Calculated properties

PET-MAD-S 1.6 (machine-learned potential) run on In3GaGeTe5 [C2], As substituting for Te (site 5 of 5), 1 in 15 finished: substitution energy = 0.5 eV
PET-MAD-S 1.6 (machine-learned potential) run on monoclinic InGaAlP3 [Cm, No. 8] finished: lowest optical phonon at the zone centre (negative if imaginary) = 82.36 cm⁻¹
HSE06@PBE run on rock-salt LiBr [Fm-3m, No. 225] finished: calculated band gap = 6.1 eV; vs experiment: optical gap 7.2 eV (lowest absorption peak)
DFT (PBEsol) run on (010) monoclinic IrPtGeSi surface [P21/m, No. 11], thickness t = 5.4 Å finished: surface energy = 1.9 J/m2
PET-MAD-S 1.6 (machine-learned potential) run on YGe3 [C2/c], Lu substituting for Y, 1 in 8 finished: substitution energy = 0.3 eV
DFT (PBEsol) run on orthorhombic AlGaN2 [Pmc21, No. 26] finished: density = 4.745 g/cm³, mean distance to the nearest neighbour = 1.905 Å, mean distance from Ga to its 4 nearest neighbours = 1.949 Å, mean distance from Al to its 4 nearest neighbours = 1.894 Å
PET-MAD-S 1.6 (machine-learned potential) run on 4H-SiC, gallium substitutional on silicon (site 1 of 2), 1 of 16 replaced finished: substitution energy = 1.9 eV
PBE+D3(BJ) run on tetragonal ZnIn2S4 [I41/amd, No. 141], neutral missing sulfur atom, 28-site supercell finished: calculated widest gap near the Fermi level = 0.658 eV, calculated gap between filled and empty levels = 0.658 eV; vs experiment: undoped ZnIn2S4 (phase not stated): band gap 2.99 eV (single crystal, 91 K)
DFT (r2SCAN) run on Li2BaCaH6 [Fm-3m] finished: volume = 11 Å³/atom
DFT (PBEsol) run on monoclinic Na3BSe2S [Cc, No. 9] (remark: doubtful) finished: hole mass (harmonic mean over directions) = 1.735 m_e
LDA (VWN) run on (111) fcc Cu surface, thickness t = 8.2 Å (remark: doubtful: it includes the strain energy of another functional's geometry) finished: surface energy = 1.8 J/m2; vs experiment: Cu (Fm-3m): mean surface energy 1.65 J/m² (solid-vapour)
DFT (PBEsol) run on orthorhombic HfTiN [Cmmm, No. 65] finished: lowest optical phonon at the zone centre (negative if imaginary) = 59.55 cm⁻¹